Simulation summary

compound; space group; measured; method; bulk modulus [GPa]
CaMg3Zn; P21/m; -; DFT (r2SCAN); 36
orthorhombic AgZn2InSe4; Pmn21; -; r²SCAN+rVV10; 60
orthorhombic Ir3Zn5; Cmmm; -; DFT (r2SCAN); 198
orthorhombic Y2HfO5; Cmcm; -; r²SCAN+rVV10; 156
rhombohedral Nb3Mo3AlSn; R3; -; r²SCAN+rVV10; 203
LuVO3; Pnma; -; r²SCAN+U; 204
tetragonal MgAl2Te4; I-4; -; DFT (r2SCAN); 30
rhombohedral SrMg2(AsO4)2; R-3; -; DFT (r2SCAN); 71
LaAuO2; R-3m; -; DFT (r2SCAN); 106
cubic Nb4Re2N; Fd-3m; -; DFT (r2SCAN); 262
CuCrTeO6; Pnn2; -; r²SCAN+U; 196
Fe5Ir3; Cmmm; -; DFT (r2SCAN); 237
orthorhombic FeVO4; Cmcm; FeVO4 (P2/c): bulk modulus 174 GPa (high-pressure powder XRD); DFT (r2SCAN); 100
monoclinic Sr3Ga2P4; C2/c; -; DFT (r2SCAN); 54
rock salt ThN; Fm-3m; bulk modulus 175 GPa (298 K); DFT-PBEsol; 193
LaTeI; Pmmn; -; DFT (r2SCAN); 12